CaNb2O6 (space group R3) by MACE-MPA-0 (machine-learned potential) → V/N 13.7 A^3/atom [experiment: CaNb2O6 (Pbcn): volume = 12.41 Å³/atom (diffraction)]
orthorhombic Te2W, uniaxial [010] strain of -1% by PBE+D3(BJ) → density of states N(E) averaged over approximately EF ± 0.4 eV 0.279 states/eV per atom, E(ε) − E(0) 1.195 meV atom⁻¹, applied uniaxial stress (σ > 0 for tension) -1.545 GPa
orthorhombic HILi2O (space group Pnma), +3.6% [100]/[010] shear strain by GGA-PBE → E(ε) − E(0) 0.454 meV atom⁻¹, σ_shear 0.202 GPa
hexagonal AsCr12P6 (space group P-6) by GGA-PBE → formation energy from the elements -0.36 eV per atom